Relaxed structures from a DFT study of Co on In's site in InAs (F-43m)

They can include metastable forms and reference structures, such as a clean host or a free molecule. Learned potentials proposed many of the starting structures, and made any amorphous part.

A periodic cell (As27CoIn26), relaxed in r2SCAN+rVV10 with forces of up to 0.24 eV/Å left:
54
Lattice="9.1235 0 -9.1235 0 9.1235 -9.1235 9.1235 9.1235 0" pbc="T T T"
As 16.946 16.954 -16.957
As 10.503 10.374 -16.858
As 13.695 13.697 -16.745
In 9.12 6.174 -15.258
In 12.168 9.158 -15.197
In 9.159 12.098 -15.23
In 15.209 12.185 -15.207
In 12.174 15.2 -15.199
As 10.659 7.605 -13.674
As 7.609 10.635 -13.671
As 13.688 10.665 -13.682
As 10.631 13.698 -13.673
As 16.745 13.695 -13.69
As 13.685 16.745 -13.684
In 12.151 6.059 -12.151
In 15.198 9.138 -12.177
In 12.165 12.184 -12.158
In 15.198 15.201 -12.168
In 9.13 9.115 -12.149
As 13.672 7.599 -10.659
As 10.631 4.505 -10.629
As 7.607 7.585 -10.64
As 4.573 10.633 -10.635
As 10.641 10.649 -10.642
As 7.607 13.704 -10.644
As 13.679 13.695 -10.618
As 16.858 10.352 -10.518
As 10.412 16.953 -10.425
Co 9.125 0.101 -9.123
In 9.123 6.059 -9.122
In 2.982 6.175 -9.117
In 15.263 6.168 -9.119
In 6.098 9.114 -9.116
In 12.15 9.111 -9.131
In 3.009 12.095 -9.09
In 15.246 12.087 -9.141
In 9.122 12.177 -9.124
As 7.619 4.504 -7.614
As 4.571 7.607 -7.586
As 10.64 7.583 -7.607
As 7.604 10.649 -7.605
As 13.668 10.63 -7.609
As 10.638 13.702 -7.604
In 6.142 0.021 -6.138
In 3.042 3.064 -6.082
In 6.095 6.059 -6.097
In 9.116 9.111 -6.097
As 4.562 4.559 -4.56
As 7.588 7.597 -4.577
As 10.639 10.632 -4.58
In 2.984 0.021 -2.983
In 6.087 3.061 -3.034
In 9.134 6.168 -2.99
In 9.103 12.09 -3.005

A periodic cell (As27CoIn26, atomic moments summing to 1.9 μB), relaxed in r2SCAN+rVV10:
54
Lattice="9.1235 0 -9.1235 0 9.1235 -9.1235 9.1235 9.1235 0" pbc="T T T"
In 12.111 12.129 -18.214
In 15.243 15.246 -18.224
As 10.491 10.496 -16.878
As 16.848 16.829 -16.843
As 13.68 13.679 -16.741
In 12.111 9.183 -15.257
In 9.159 12.13 -15.258
In 15.194 12.175 -15.196
In 12.17 15.205 -15.201
In 18.228 15.247 -15.237
As 10.652 7.604 -13.699
As 7.614 10.645 -13.692
As 13.683 10.624 -13.687
As 10.631 13.678 -13.689
As 16.736 13.681 -13.683
As 13.683 16.743 -13.686
In 12.168 6.102 -12.161
In 9.13 9.122 -12.169
In 12.175 12.174 -12.174
In 15.198 15.208 -12.169
In 15.257 9.185 -12.114
In 18.214 12.135 -12.114
In 9.149 15.245 -12.13
As 10.647 4.55 -10.647
As 7.602 7.597 -10.645
As 13.705 7.607 -10.649
As 4.554 10.643 -10.632
As 10.649 10.645 -10.649
As 7.604 13.686 -10.644
As 13.687 13.68 -10.631
As 16.874 10.504 -10.496
As 10.526 16.829 -10.523
In 15.256 12.133 -9.152
In 9.123 6.075 -9.123
In 6.078 9.121 -9.116
In 12.171 9.122 -9.129
In 9.124 12.169 -9.122
In 12.131 15.248 -9.139
Co 9.118 18.198 -9.127
As 7.599 4.55 -7.598
As 4.547 7.605 -7.593
As 10.644 7.598 -7.602
As 7.598 10.644 -7.597
As 13.693 10.642 -7.611
As 10.646 13.685 -7.601
In 6.128 0.008 -6.122
In 3.043 3.048 -6.08
In 6.085 6.102 -6.078
In 9.118 9.121 -6.075
As 4.563 4.561 -4.56
As 10.634 10.643 -4.553
As 7.598 7.606 -4.541
In 2.999 0.008 -2.996
In 6.085 3.048 -3.038

A periodic cell (As27CoIn26, atomic moments summing to 3.2 μB), relaxed in r2SCAN+rVV10:
54
Lattice="9.1235 0 -9.1235 0 9.1235 -9.1235 9.1235 9.1235 0" pbc="T T T"
In 12.109 12.121 -18.217
In 15.243 15.252 -18.206
As 10.503 10.506 -16.87
As 16.83 16.838 -16.829
As 13.678 13.667 -16.749
In 12.111 9.178 -15.259
In 9.156 12.121 -15.262
In 15.192 12.181 -15.192
In 12.172 15.192 -15.195
In 18.21 15.252 -15.241
In 15.241 18.218 -15.239
As 10.641 7.603 -13.699
As 7.598 10.646 -13.698
As 13.683 10.612 -13.687
As 10.621 13.666 -13.69
As 16.747 13.668 -13.681
As 13.685 16.727 -13.685
In 12.162 6.109 -12.158
In 9.119 9.137 -12.176
In 12.177 12.18 -12.178
In 15.198 15.191 -12.172
In 15.256 9.181 -12.111
In 18.218 12.124 -12.11
In 9.166 15.254 -12.124
In 12.132 18.218 -12.127
As 7.596 7.591 -10.652
As 10.646 4.555 -10.646
As 13.7 7.604 -10.638
As 4.551 10.645 -10.649
As 10.648 10.641 -10.65
As 7.606 13.696 -10.642
As 13.688 13.668 -10.623
As 16.861 10.517 -10.506
As 10.546 16.837 -10.536
In 12.131 15.25 -9.156
In 9.123 6.085 -9.123
In 6.074 9.138 -9.127
In 12.175 9.139 -9.117
In 15.258 12.124 -9.149
In 9.124 12.182 -9.121
Co 9.118 18.207 -9.129
As 7.601 4.554 -7.599
As 4.55 7.604 -7.604
As 10.651 7.59 -7.596
As 7.598 10.642 -7.596
As 13.696 10.645 -7.595
As 10.642 13.694 -7.601
In 3.039 3.056 -6.081
In 6.09 6.109 -6.083
In 9.129 9.138 -6.069
As 4.563 4.572 -4.56
As 7.608 7.604 -4.544
As 10.65 10.645 -4.548
In 6.088 3.058 -3.036

A periodic cell (As27CoIn26, charge +2), relaxed in r2SCAN+rVV10 with forces of up to 0.11 eV/Å left:
54
Lattice="9.1235 0 -9.1235 0 9.1235 -9.1235 9.1235 9.1235 0" pbc="T T T"
As 10.404 10.428 -16.962
As 16.88 16.928 -16.873
As 13.676 13.664 -16.737
In 9.137 6.129 -15.223
In 12.122 9.132 -15.246
As 10.639 7.617 -13.676
As 7.604 10.633 -13.656
As 13.685 10.649 -13.685
As 10.638 13.664 -13.693
As 16.729 13.668 -13.681
As 13.682 16.697 -13.687
In 6.087 6.071 -12.156
In 12.159 12.163 -12.156
In 9.124 9.118 -12.135
In 15.254 9.132 -12.117
As 10.64 4.569 -10.644
As 7.601 7.589 -10.643
As 13.679 7.618 -10.637
As 4.585 10.632 -10.641
As 10.642 10.644 -10.641
As 7.623 13.699 -10.626
As 13.69 13.666 -10.635
As 10.494 16.928 -10.496
As 16.959 10.443 -10.414
In 6.114 3.008 -9.081
In 3.019 6.13 -9.108
In 9.122 6.091 -9.123
In 15.234 6.129 -9.131
In 6.108 9.12 -9.121
In 12.14 9.118 -9.121
In 9.125 12.155 -9.122
Co 9.118 18.17 -9.129
As 7.604 4.569 -7.602
As 4.569 7.617 -7.607
As 10.642 7.589 -7.605
As 7.605 10.646 -7.606
As 13.66 10.632 -7.605
As 10.626 13.698 -7.62
In 6.085 0.041 -6.079
In 9.088 3.005 -6.11
In 3.039 3.082 -6.088
In 6.072 6.096 -6.064
In 12.158 6.067 -6.091
In 9.125 9.118 -6.107
In 6.089 12.164 -6.088
As 4.562 4.562 -4.561
As 7.611 7.617 -4.567
As 10.642 10.635 -4.59
In 3.041 0.042 -3.042
In 0.038 3.01 -3.014
In 6.09 3.083 -3.029
In 3.059 6.095 -3.05
In 9.12 6.128 -3.017
In 3.007 3.005 -0.038

A periodic cell (As27CoIn26, charge +2, atomic moments summing to 1.9 μB), relaxed in r2SCAN+rVV10:
54
Lattice="9.1235 0 -9.1235 0 9.1235 -9.1235 9.1235 9.1235 0" pbc="T T T"
In 12.126 12.116 -18.228
As 10.502 10.457 -16.87
As 16.84 16.87 -16.845
As 13.684 13.667 -16.743
In 9.116 6.149 -15.232
In 12.132 9.173 -15.237
In 9.147 12.114 -15.243
In 15.209 12.183 -15.207
In 12.169 15.197 -15.201
As 10.65 7.606 -13.681
As 7.601 10.64 -13.679
As 13.684 10.636 -13.685
As 10.628 13.667 -13.684
As 16.746 13.668 -13.683
As 13.686 16.717 -13.683
In 12.159 6.089 -12.156
In 9.118 9.133 -12.157
In 12.162 12.182 -12.161
In 15.204 15.194 -12.165
In 15.233 9.168 -12.137
As 10.638 4.532 -10.633
As 7.599 7.579 -10.648
As 13.683 7.602 -10.649
As 4.569 10.639 -10.645
As 10.64 10.64 -10.641
As 7.607 13.707 -10.64
As 13.685 13.667 -10.623
As 16.859 10.46 -10.51
As 10.526 16.871 -10.529
In 3.013 6.15 -9.124
In 9.123 6.082 -9.123
In 15.234 6.147 -9.109
In 6.092 9.133 -9.128
In 12.155 9.131 -9.121
In 15.245 12.118 -9.122
In 9.12 12.191 -9.125
Co 9.118 18.215 -9.128
As 7.615 4.532 -7.606
As 4.567 7.608 -7.595
As 10.647 7.578 -7.599
As 7.605 10.64 -7.604
As 13.674 10.634 -7.6
As 10.635 13.704 -7.609
In 6.103 0.011 -6.098
In 3.037 3.073 -6.085
In 6.092 6.088 -6.087
In 9.126 9.131 -6.089
As 4.562 4.566 -4.561
As 7.597 7.602 -4.562
As 10.647 10.636 -4.572
In 3.025 0.012 -3.02
In 6.09 3.073 -3.034
In 9.141 6.147 -3.013
In 9.12 12.117 -3.002

A periodic cell (As27CoIn26, charge -2, atomic moments summing to 1.9 μB), relaxed in r2SCAN+rVV10:
54
Lattice="9.1235 0 -9.1235 0 9.1235 -9.1235 9.1235 9.1235 0" pbc="T T T"
In 12.118 12.107 -18.194
In 15.267 15.268 -18.175
As 10.515 10.506 -16.854
As 16.889 16.89 -16.897
As 13.683 13.68 -16.746
In 12.117 9.18 -15.253
In 18.173 15.271 -15.27
In 15.271 18.184 -15.271
In 9.176 12.107 -15.25
In 15.185 12.176 -15.187
In 12.178 15.184 -15.191
As 10.64 7.596 -13.712
As 7.595 10.64 -13.702
As 13.683 10.613 -13.687
As 10.624 13.679 -13.686
As 16.745 13.679 -13.684
As 13.684 16.742 -13.686
In 12.157 6.1 -12.155
In 9.127 9.122 -12.181
In 6.094 12.17 -12.153
In 12.183 12.175 -12.184
In 15.192 15.187 -12.177
In 15.254 9.187 -12.114
In 18.194 12.103 -12.113
In 9.199 15.269 -12.101
In 12.101 18.185 -12.098
As 4.546 10.64 -10.651
As 10.647 4.535 -10.648
As 7.6 7.591 -10.647
As 13.711 7.598 -10.642
As 10.647 10.648 -10.65
As 7.604 13.715 -10.645
As 13.686 13.679 -10.624
As 16.861 10.496 -10.508
As 10.48 16.889 -10.477
In 15.257 12.102 -9.174
In 12.102 15.269 -9.191
Co 9.133 0.06 -9.116
In 9.125 6.057 -9.121
In 6.067 9.122 -9.119
In 12.18 9.122 -9.127
In 9.123 12.187 -9.123
As 7.598 4.534 -7.598
As 4.537 7.597 -7.604
As 10.648 7.592 -7.598
As 7.599 10.648 -7.597
As 13.698 10.64 -7.596
As 10.643 13.712 -7.601
In 6.094 6.101 -6.087
In 9.12 9.121 -6.064
In 12.156 12.17 -6.087
As 4.563 4.568 -4.56
As 7.606 7.599 -4.531
As 10.65 10.64 -4.544

A periodic cell (As27CoIn26, charge -4), relaxed in r2SCAN+rVV10 with forces of up to 0.14 eV/Å left:
54
Lattice="9.1235 0 -9.1235 0 9.1235 -9.1235 9.1235 9.1235 0" pbc="T T T"
In 12.05 12.033 -18.154
In 15.273 15.292 -18.131
As 10.341 10.346 -17.03
As 16.881 16.989 -16.905
As 13.654 13.65 -16.776
In 12.048 9.24 -15.328
In 9.213 12.033 -15.321
In 18.115 15.291 -15.297
In 15.162 12.184 -15.177
In 12.155 15.137 -15.211
In 15.226 18.172 -15.241
As 10.623 7.605 -13.74
As 13.67 10.592 -13.7
As 7.574 10.655 -13.708
As 10.589 13.651 -13.715
As 16.759 13.653 -13.673
As 13.68 16.658 -13.69
In 12.137 6.12 -12.157
In 9.113 9.124 -12.203
In 12.189 12.183 -12.211
In 15.206 15.139 -12.169
In 15.295 9.242 -12.067
In 18.145 12.035 -12.068
In 9.236 15.292 -12.092
In 12.133 18.17 -12.139
As 10.646 4.514 -10.663
As 7.599 7.584 -10.651
As 10.639 10.649 -10.659
As 4.542 10.656 -10.669
As 13.715 7.604 -10.642
As 13.698 13.652 -10.617
As 7.606 13.755 -10.637
As 10.467 16.986 -10.485
As 16.994 10.357 -10.37
In 12.079 15.289 -9.257
In 15.299 12.038 -9.224
In 9.117 6.024 -9.127
In 6.052 9.125 -9.133
In 12.182 9.124 -9.128
In 9.118 12.201 -9.129
Co 9.108 18.119 -9.139
As 7.581 4.515 -7.598
As 4.511 7.604 -7.626
As 10.635 7.584 -7.608
As 7.592 10.649 -7.603
As 13.688 10.655 -7.591
As 10.628 13.755 -7.622
In 6.09 6.121 -6.104
In 9.119 9.123 -6.057
In 12.135 12.199 -6.109
As 4.553 4.589 -4.568
As 10.658 10.652 -4.551
As 7.601 7.607 -4.524
In 6.099 3.08 -3.023

A periodic cell (As27CoIn26, charge -3, atomic moments summing to 1.1 μB), relaxed in r2SCAN+rVV10:
54
Lattice="9.1235 0 -9.1235 0 9.1235 -9.1235 9.1235 9.1235 0" pbc="T T T"
In 12.079 12.085 -18.175
In 15.275 15.263 -18.156
As 10.444 10.433 -16.928
As 16.904 16.925 -16.92
As 13.668 13.663 -16.754
In 12.083 9.193 -15.283
In 9.199 12.084 -15.291
In 18.14 15.26 -15.293
In 15.264 18.185 -15.282
In 15.169 12.166 -15.186
In 12.172 15.167 -15.198
As 10.623 7.582 -13.733
As 7.592 10.646 -13.717
As 13.674 10.597 -13.696
As 10.617 13.664 -13.701
As 16.732 13.668 -13.686
As 13.674 16.738 -13.695
In 12.145 6.102 -12.159
In 9.117 9.114 -12.2
In 6.089 12.169 -12.159
In 12.183 12.165 -12.201
In 15.178 15.17 -12.19
In 15.267 9.196 -12.104
In 18.154 12.085 -12.099
In 9.216 15.264 -12.092
In 12.088 18.185 -12.105
As 10.636 4.522 -10.659
As 7.587 7.587 -10.659
As 4.532 10.647 -10.656
As 10.64 10.635 -10.658
As 13.716 7.585 -10.643
As 7.599 13.714 -10.648
As 13.682 13.666 -10.635
As 16.904 10.437 -10.463
As 10.451 16.927 -10.462
In 15.27 12.085 -9.211
In 12.079 15.261 -9.225
In 9.115 6.049 -9.132
In 6.047 9.114 -9.129
In 12.183 9.113 -9.134
Co 18.234 9.14 -9.133
In 9.115 12.178 -9.13
As 7.59 4.522 -7.608
As 4.515 7.584 -7.619
As 10.64 7.587 -7.605
As 7.588 10.634 -7.604
As 13.696 10.647 -7.608
As 10.633 13.711 -7.613
In 6.088 6.102 -6.099
In 9.114 9.114 -6.061
In 12.145 12.168 -6.1
As 4.553 4.567 -4.569
As 7.606 7.584 -4.529
As 10.638 10.648 -4.546

A periodic cell (As27CoIn26, charge -1, atomic moments summing to 2.6 μB), relaxed in r2SCAN+rVV10:
54
Lattice="9.1235 0 -9.1235 0 9.1235 -9.1235 9.1235 9.1235 0" pbc="T T T"
In 12.111 12.115 -18.214
In 15.24 15.249 -18.207
As 10.499 10.51 -16.873
As 16.829 16.84 -16.828
As 13.679 13.674 -16.746
In 12.111 9.18 -15.259
In 9.158 12.115 -15.26
In 15.194 12.174 -15.194
In 12.171 15.189 -15.199
In 18.21 15.25 -15.238
In 15.241 18.228 -15.238
As 10.646 7.609 -13.702
As 7.603 10.649 -13.694
As 13.683 10.623 -13.686
As 10.624 13.674 -13.691
As 16.743 13.675 -13.68
As 13.684 16.73 -13.686
In 12.163 6.102 -12.16
In 9.124 9.125 -12.173
In 6.09 12.175 -12.158
In 12.176 12.174 -12.176
In 15.2 15.191 -12.169
In 15.257 9.182 -12.111
In 18.217 12.12 -12.111
In 9.166 15.249 -12.127
In 12.133 18.227 -12.128
As 10.648 4.553 -10.648
As 7.601 7.596 -10.647
As 13.703 7.61 -10.645
As 4.554 10.65 -10.644
As 10.646 10.648 -10.648
As 7.604 13.705 -10.642
As 13.689 13.675 -10.626
As 16.866 10.519 -10.502
As 10.544 16.841 -10.538
In 15.257 12.119 -9.15
In 12.133 15.25 -9.156
In 9.124 6.071 -9.121
In 6.075 9.124 -9.123
In 12.172 9.125 -9.123
In 9.125 12.179 -9.122
Co 9.118 18.196 -9.127
As 7.6 4.552 -7.596
As 4.547 7.609 -7.598
As 10.646 7.597 -7.599
As 7.599 10.648 -7.6
As 13.692 10.648 -7.601
As 10.644 13.704 -7.601
In 3.038 3.052 -6.082
In 6.089 6.102 -6.081
In 9.123 9.126 -6.071
As 4.563 4.573 -4.559
As 10.646 10.648 -4.551
As 7.603 7.609 -4.54

A periodic cell (As27CoIn26, charge +1, atomic moments summing to 1.3 μB), relaxed in r2SCAN+rVV10:
54
Lattice="9.1235 0 -9.1235 0 9.1235 -9.1235 9.1235 9.1235 0" pbc="T T T"
As 10.5 10.448 -16.879
As 16.841 16.871 -16.848
As 13.69 13.672 -16.742
In 9.12 6.144 -15.23
In 12.137 9.168 -15.24
In 9.153 12.105 -15.244
In 12.17 15.191 -15.208
As 10.659 7.608 -13.686
As 7.611 10.638 -13.677
As 13.689 10.641 -13.687
As 10.635 13.672 -13.688
As 16.745 13.67 -13.686
As 13.69 16.714 -13.687
In 9.129 9.117 -12.156
In 12.167 12.171 -12.166
In 15.211 15.191 -12.165
In 15.237 9.16 -12.142
As 13.686 7.605 -10.656
As 10.646 4.524 -10.638
As 7.61 7.58 -10.645
As 4.579 10.637 -10.642
As 10.645 10.645 -10.646
As 7.613 13.711 -10.641
As 13.69 13.669 -10.631
As 16.869 10.451 -10.507
As 10.53 16.871 -10.533
In 3.02 6.145 -9.128
In 9.129 6.063 -9.125
In 15.235 6.141 -9.115
In 6.1 9.116 -9.125
In 12.154 9.115 -9.13
In 3.012 12.106 -9.105
In 15.247 12.11 -9.126
In 9.125 12.178 -9.129
Co 9.122 18.199 -9.13
As 7.617 4.525 -7.606
As 4.57 7.608 -7.594
As 10.646 7.58 -7.605
As 7.608 10.645 -7.608
As 13.675 10.632 -7.608
As 10.638 13.709 -7.614
In 6.104 0.018 -6.096
In 3.039 3.067 -6.091
In 6.093 6.079 -6.087
In 9.124 9.115 -6.096
In 6.088 12.171 -6.086
As 4.565 4.559 -4.564
As 7.598 7.603 -4.565
As 10.647 10.634 -4.578
In 3.033 0.018 -3.025
In 6.097 3.066 -3.034
In 3.041 6.08 -3.038
In 9.144 6.14 -3.02
In 9.122 12.109 -3.006

A periodic cell (As64CoIn63, atomic moments summing to 2 μB), relaxed in r2SCAN+rVV10:
128
Lattice="-12.1647 0 12.1647 0 12.1647 12.1647 -12.1647 12.1647 0" pbc="T T T"
In -6.071 3.039 3.032
In -9.129 6.092 3.036
As -10.641 10.646 4.545
As -13.674 13.683 4.547
As -4.56 4.558 4.561
As -7.603 7.601 4.562
In -6.082 0.005 6.082
In -9.133 3.039 6.093
In -3.031 3.039 6.073
In -12.166 6.085 6.085
In -6.083 6.085 6.082
In -15.201 9.13 6.077
In -9.126 9.135 6.072
In -12.159 12.16 6.069
As -7.604 4.558 7.605
As -10.638 7.605 7.601
As -4.562 7.6 7.603
As -13.681 10.646 7.604
As -7.602 10.642 7.603
As -16.724 13.688 7.605
As -10.644 13.684 7.598
As -13.687 16.725 7.604
In -6.093 3.039 9.134
In -9.128 6.08 9.128
In -3.036 6.092 9.128
In -18.254 9.131 9.129
In -12.164 9.123 9.124
In -6.07 9.136 9.127
In -15.204 12.165 9.126
In -9.12 12.169 9.121
In -12.161 15.207 9.122
As -10.647 4.55 10.645
As -13.685 7.601 10.644
As -7.601 7.606 10.638
As -16.726 10.646 10.649
As -10.642 10.645 10.643
As -4.544 10.648 10.642
As -13.684 13.687 10.646
As -7.597 13.684 10.645
As -16.726 16.724 10.643
As -10.646 16.728 10.647
As -13.684 19.775 10.645
As -19.784 13.681 10.656
In -18.245 6.085 12.164
In -12.165 6.075 12.165
In -6.086 6.083 12.165
In -15.206 9.123 12.166
In -9.124 9.123 12.164
In -18.26 12.16 12.171
In -12.165 12.165 12.165
In -6.068 12.161 12.16
In -21.348 15.162 12.195
In -15.207 15.207 12.168
In -9.121 15.207 12.162
In -12.164 18.262 12.166
In -15.158 21.337 12.185
Co -12.164 24.308 12.166
As -22.95 13.546 13.546
As -13.553 22.921 13.552
As -13.684 4.55 13.684
As -16.728 7.605 13.692
As -10.645 7.601 13.685
As -19.785 10.647 13.689
As -13.687 10.645 13.687
As -7.604 10.646 13.681
As -16.731 13.683 13.685
As -10.645 13.687 13.685
As -4.545 13.683 13.674
As -19.787 16.71 13.677
As -13.683 16.728 13.684
As -7.603 16.725 13.688
As -16.713 19.781 13.674
As -10.645 19.778 13.686
In -24.298 15.163 15.148
In -15.147 24.322 15.148
In -15.201 6.08 15.202
In -18.258 9.135 15.204
In -12.166 9.123 15.206
In -6.075 9.131 15.201
In -21.344 12.208 15.152
In -15.208 12.169 15.209
In -9.126 12.165 15.204
In -18.255 15.208 15.207
In -12.167 15.207 15.208
In -21.286 18.248 15.208
In -15.203 18.256 15.204
In -12.187 21.338 15.16
As -13.691 7.605 16.729
As -16.727 10.642 16.728
As -10.649 10.646 16.727
As -19.784 13.675 16.71
As -13.685 13.684 16.732
As -7.605 13.688 16.725
As -22.817 16.71 16.708
As -16.725 16.729 16.725
As -10.642 16.725 16.727
As -19.765 19.776 16.728
As -13.675 19.782 16.713
As -16.704 22.822 16.705
In -12.164 6.083 18.244
In -18.248 12.172 18.246
In -21.286 15.208 18.24
In -18.247 18.251 18.247
In -15.202 9.136 18.259
In -9.128 9.13 18.253
In -12.17 12.161 18.261
In -15.208 15.208 18.255
As -13.687 10.647 19.786
As -16.711 13.674 19.783
As -10.656 13.684 19.785
As -19.768 16.729 19.77
As -13.677 16.711 19.785
As -22.819 19.78 19.781
As -16.729 19.776 19.767
As -19.79 22.822 19.79
In -15.151 12.209 21.342
In -18.239 15.208 21.287
In -12.2 15.163 21.347
In -15.208 18.246 21.286
In -21.29 18.256 21.291
In -24.308 21.336 21.334
In -21.348 24.323 21.346
As -16.708 16.711 22.818
As -19.782 19.783 22.82
As -13.544 13.543 22.95
As -22.944 22.921 22.94
In -15.147 15.162 24.297
In -21.337 21.339 24.309

A periodic cell (As64CoIn63, charge -1, atomic moments summing to 2.6 μB), relaxed in r2SCAN+rVV10:
128
Lattice="-12.1647 0 12.1647 0 12.1647 12.1647 -12.1647 12.1647 0" pbc="T T T"
As -10.647 10.643 4.547
As -13.686 13.682 4.547
As -4.561 4.561 4.561
As -7.604 7.604 4.561
In -6.082 6.083 6.083
In -9.131 9.13 6.075
In -12.166 12.163 6.068
In -15.2 15.199 6.075
As -7.603 4.561 7.604
As -10.646 7.601 7.602
As -4.56 7.604 7.604
As -13.685 10.643 7.599
As -7.603 10.644 7.602
As -16.728 13.683 7.601
As -10.646 13.684 7.599
As -13.685 16.726 7.601
In -9.129 6.076 9.129
In -12.168 9.122 9.123
In -6.076 9.13 9.13
In -15.207 12.162 9.122
In -9.124 12.168 9.124
In -18.253 15.199 9.129
In -12.163 15.207 9.123
In -15.199 18.254 9.13
As -10.643 4.546 10.644
As -13.684 7.597 10.645
As -7.602 7.601 10.646
As -16.73 10.643 10.644
As -10.644 10.643 10.645
As -4.548 10.642 10.646
As -19.782 13.682 10.643
As -13.685 13.684 10.644
As -7.599 13.684 10.646
As -16.728 16.726 10.644
As -10.644 16.729 10.645
As -13.684 19.781 10.645
In -12.165 6.066 12.165
In -15.206 9.122 12.162
In -9.123 9.122 12.168
In -18.261 12.163 12.164
In -12.165 12.164 12.165
In -6.069 12.163 12.166
In -21.342 15.148 12.194
In -15.207 15.207 12.167
In -9.123 15.207 12.163
In -18.25 18.244 12.172
In -12.164 18.261 12.165
In -15.157 21.336 12.198
Co -12.167 24.32 12.165
As -22.938 13.551 13.555
As -13.558 22.931 13.558
As -13.685 4.546 13.686
As -16.727 7.601 13.684
As -10.645 7.597 13.685
As -19.782 10.643 13.683
As -13.685 10.643 13.685
As -7.6 10.643 13.686
As -16.73 13.684 13.684
As -10.643 13.684 13.686
As -4.548 13.681 13.688
As -19.786 16.705 13.674
As -13.685 16.729 13.685
As -7.602 16.727 13.686
As -16.713 19.78 13.677
As -10.644 19.781 13.685
In -15.2 6.076 15.201
In -18.254 9.13 15.2
In -12.161 9.122 15.207
In -21.34 12.194 15.154
In -15.205 12.168 15.207
In -9.122 12.162 15.208
In -24.3 15.148 15.151
In -18.256 15.205 15.206
In -12.167 15.207 15.207
In -6.076 15.2 15.201
In -21.289 18.234 15.205
In -15.208 18.252 15.208
In -9.13 18.254 15.2
In -18.241 21.285 15.208
In -12.199 21.335 15.157
In -15.155 24.294 15.155
As -13.683 7.601 16.727
As -16.726 10.644 16.727
As -10.643 10.643 16.73
As -19.783 13.674 16.711
As -13.683 13.684 16.731
As -7.601 13.683 16.728
As -22.82 16.705 16.708
As -16.727 16.723 16.727
As -10.644 16.726 16.728
As -19.77 19.764 16.724
As -13.678 19.779 16.714
As -16.712 22.815 16.711
In -18.247 12.17 18.248
In -21.289 15.205 18.239
In -24.322 18.244 18.245
In -18.247 18.246 18.247
In -12.172 18.243 18.25
In -15.208 21.286 18.241
In -18.247 24.321 18.247
In -15.199 9.13 18.255
In -12.163 12.163 18.262
In -15.206 15.205 18.256
In -9.129 15.2 18.254
In -21.286 21.285 18.254
As -13.682 10.642 19.783
As -16.71 13.674 19.785
As -10.641 13.682 19.782
As -19.767 16.723 19.767
As -13.674 16.706 19.787
As -22.817 19.78 19.781
As -16.724 19.764 19.77
As -19.782 22.815 19.783
In -15.154 12.194 21.341
In -12.193 15.149 21.342
In -18.239 15.206 21.289
In -15.206 18.235 21.289
In -21.286 18.252 21.287
In -24.295 21.337 21.339
In -18.254 21.285 21.287
In -21.339 24.294 21.34
As -16.708 16.705 22.821
As -19.78 19.779 22.817
As -13.557 13.553 22.937
As -22.937 22.934 22.939
In -15.153 15.149 24.302
In -18.245 18.243 24.323
In -21.338 21.336 24.296

A periodic cell (As27CoIn26, charge +1, net moment 1 μB), relaxed in HSE06:
54
Lattice="9.1235 0 -9.1235 0 9.1235 -9.1235 9.1235 9.1235 0" pbc="T T T"
As 10.542 10.507 -16.839
As 16.798 16.817 -16.807
As 13.687 13.668 -16.739
In 9.119 6.129 -15.223
In 6.102 9.127 -15.216
In 12.141 9.166 -15.238
In 9.154 12.117 -15.24
In 12.169 15.194 -15.209
As 10.657 7.606 -13.689
As 7.609 10.64 -13.684
As 13.688 10.636 -13.686
As 10.636 13.67 -13.689
As 16.741 13.667 -13.685
As 13.689 16.71 -13.687
In 6.091 6.072 -12.162
In 3.037 9.13 -12.151
In 9.128 9.122 -12.164
In 12.164 12.169 -12.166
In 15.232 9.157 -12.145
As 13.689 7.603 -10.653
As 10.65 4.534 -10.641
As 7.611 7.586 -10.645
As 16.828 10.512 -10.551
As 4.572 10.638 -10.644
As 10.643 10.643 -10.645
As 7.607 13.703 -10.644
As 13.691 13.666 -10.636
As 10.57 16.819 -10.579
In 6.117 3 -9.119
In 3.028 6.13 -9.126
In 9.13 6.067 -9.126
In 15.226 6.125 -9.113
In 6.094 9.121 -9.127
In 12.161 9.12 -9.129
In 3.017 12.119 -9.106
In 9.125 12.18 -9.129
Co 9.124 18.202 -9.126
As 7.616 4.535 -7.603
As 4.568 7.607 -7.596
As 10.646 7.586 -7.605
As 7.609 10.643 -7.608
As 13.68 10.633 -7.605
As 10.641 13.702 -7.61
In 3.043 3.062 -6.086
In 6.092 6.084 -6.086
In 9.126 9.12 -6.091
In 6.088 12.168 -6.087
As 4.566 4.563 -4.564
As 7.6 7.602 -4.563
As 10.649 10.636 -4.574
In 6.093 3.059 -3.039
In 3.044 6.085 -3.041
In 9.142 6.124 -3.028
In 9.127 12.123 -3.012

A periodic cell (As27CoIn26, net moment 2 μB), relaxed in HSE06:
54
Lattice="9.1235 0 -9.1235 0 9.1235 -9.1235 9.1235 9.1235 0" pbc="T T T"
In 12.12 12.136 -18.214
In 15.234 15.239 -18.221
As 10.529 10.532 -16.841
As 16.808 16.797 -16.806
As 13.681 13.677 -16.738
In 6.117 9.125 -15.236
In 12.122 9.176 -15.247
In 9.158 12.137 -15.25
In 15.195 12.174 -15.196
In 12.169 15.205 -15.202
In 18.224 15.24 -15.229
As 10.65 7.603 -13.698
As 7.61 10.645 -13.692
As 13.683 10.624 -13.687
As 10.633 13.676 -13.689
As 16.735 13.679 -13.682
As 13.684 16.735 -13.686
In 12.165 6.1 -12.161
In 9.129 9.125 -12.171
In 12.175 12.173 -12.174
In 15.201 15.207 -12.167
In 15.246 9.178 -12.124
In 18.215 12.141 -12.121
In 9.151 15.239 -12.138
As 10.647 4.551 -10.646
As 7.603 7.599 -10.644
As 13.701 7.604 -10.648
As 4.554 10.645 -10.637
As 10.648 10.644 -10.648
As 7.605 13.689 -10.643
As 13.687 13.678 -10.633
As 10.564 16.798 -10.561
As 16.836 10.54 -10.534
In 15.249 12.14 -9.152
In 9.124 6.078 -9.122
In 6.076 9.125 -9.117
In 12.173 9.125 -9.127
In 9.124 12.171 -9.121
In 12.139 15.241 -9.143
Co 9.118 18.206 -9.128
As 7.601 4.551 -7.599
As 4.549 7.603 -7.595
As 10.645 7.6 -7.602
As 7.598 10.644 -7.598
As 13.693 10.644 -7.608
As 10.645 13.687 -7.601
In 3.042 3.05 -6.08
In 6.086 6.1 -6.08
In 9.119 9.125 -6.073
As 4.563 4.562 -4.56
As 10.638 10.644 -4.552
As 7.599 7.604 -4.544
In 3.009 0.001 -3.006
In 6.086 3.05 -3.037
